First-principles data

DFT-PBE run on AlSbO₄ (aluminum antimonate) [#152], -3% equibiaxial strain in (0001) finished: length of lattice vector a = 5.174 Å, unit-cell parameter c = 12.16 Å, ρ_calc = 3.761 g/cm³, mean nearest-neighbour distance = 1.791 Å, min. Sb–1NN distance = 1.887 Å, longest Sb bond length in the first coordination shell = 1.895 Å
PET-OMat-S (machine-learned potential) run on TiTa5C6 [P-3m1] finished: average volume per atom = 11 Å^3/atom
rev-vdW-DF2 run on GeSbScTe₄ [#160] finished: average volume per atom = 30 Å^3/atom
SevenNet-l3i5 (machine-learned potential) run on PtReS₄ [#10] (remark: doubtful: it includes the strain energy of another functional's geometry) finished: E_f = -0.3 eV/atom
DFT (LDA) run on Al₄SSe₂Te [#156], uniaxial strain ∥ [11̄00]: -1.6% (remark: doubtful: the gap is so narrow that the bands may be inverted) finished: electron band mass = 0.45 m0
DFT (LDA) run on MoPdTe₄ [#164] finished: DOS within ~0.2 eV of E_F = 0.641 states/eV per atom
DFT-PBEsol run on GeO₁₀Zr₄ [#139] finished: average volume per atom = 11 Å^3/atom
SevenNet-l3i5 (machine-learned potential) run on KTaO3 [Pm-3m], +2% biaxial strain in the (001) plane, other dimensions held finished: E_strain = 14.86 meV per atom, direction-averaged in-plane stress σ_ip (positive for tension) = 8.652 GPa
PET-OMat-S (machine-learned potential) run on BiCuO₄Sm [#107], uniaxial strain ∥ [100]: +2.4% finished: average volume per atom = 14 Å^3/atom
DFT-PBE run on SSe₂Sn₅Te₂ [#44], +1% equibiaxial strain in (100) finished: average volume per atom = 31 Å^3/atom
B3LYP+D4 run on MgO₂Zn [#156] finished: computed electronic band gap = 4.0 eV; vs measured: Mg0.5Zn0.5O (alloy): band gap = 4.5 eV (film, metastable solid solution)
DFT-PBEsol run on In3GaSbAs3 [Pmm2], -1% biaxial strain in the (001) plane finished: E_strain = 1.410 meV per atom, direction-averaged in-plane stress σ_ip (positive for tension) = -0.784 GPa
DFT-PBEsol run on AgCuK₄P₂ [#12], +0.5% equibiaxial strain in (100) finished: harmonic average of the effective mass of holes over crystal directions = 1.837 m0, E_strain = 0.116 meV per atom, direction-averaged in-plane stress σ_ip (positive for tension) = 0.205 GPa
MACE-MPA-0 (machine-learned potential) run on Co₃Ni₃PdZn [#99] finished: wavenumber of the lowest-lying optical phonon at the Brillouin zone centre (negative if imaginary) = 74.44 cm⁻¹
PET-OMat-S (machine-learned potential) run on GeSe₄Sn [#2] (remark: doubtful: it includes the strain energy of another functional's geometry) finished: E_f = -0.2 eV/atom
MEAM (force field) run on B2 CoFe [#221], under an applied pressure of 6 GPa finished: average volume per atom = 11 Å^3/atom; vs measured: CoFe (Pm-3m) at ambient pressure: volume = 11.66 Å³/atom (diffraction)
DFT-PBEsol run on Sr2Zr2Se3Te3 [Amm2], on the lattice of Ba2Zr2Se3Te3 finished: mean nearest-neighbour distance = 2.852 Å, ⟨d⟩ from the Sr site to its 12 NNs = 3.745 Å
DFT-PBE run on C₂SiW [#156] finished: E_f = 0.2 eV/atom
DFT-r2SCAN run on omega-phase titanium, under an applied pressure of 2 GPa finished: computed electronic band gap = 0.0 eV; vs measured: Ti (hexagonal) at ambient pressure: band gap = 0 eV (a metal, no gap)
rSCAN run on GaVO₄ (gallium vanadate) [#65] finished: electron band mass = 0.82 m0
WC run on geikielite (magnesium titanate) [#148], +2% equibiaxial strain in (0001) finished: computed lowest direct bandgap = 3.473 eV; vs measured: unstrained MgTiO3 (geikielite, R-3): band gap = 3.7 eV
rSCAN run on LuS₂Se₂Ta, 2D slab, biaxial strain ε_∥ = +1% (remark: doubtful: the gap is so narrow that the bands may be crossed or inverted) finished: computed lowest direct bandgap = 0.041 eV
AM05 run on rhombohedral BiAlO3 [R3c] finished: average volume per atom = 11 Å^3/atom
PET-OMat-S (machine-learned potential) run on CNTi₂ [#123], +1.5% equibiaxial strain in (100) finished: average volume per atom = 10 Å^3/atom